| compound | symmetry | system | functional | average volume per atom [Å³ per atom] | measured |
|---|---|---|---|---|---|
| wurtzite cadmium(II) selenide | P63mc | - | LDA | 27.5 | volume = 28.05 Å³/atom (diffraction) |
| Fe3Co | Cmmm | -1.5% strain applied along the [010] axis | SevenNet-l3i5 (machine-learned potential) | 11.2 | - |
| In2SeS | R3m | - | LDA | 26.4 | - |
| FeNiB2 | Pmc21 | -0.75% strain applied along the [100] axis | SevenNet-l3i5 (machine-learned potential) | 8.1 | - |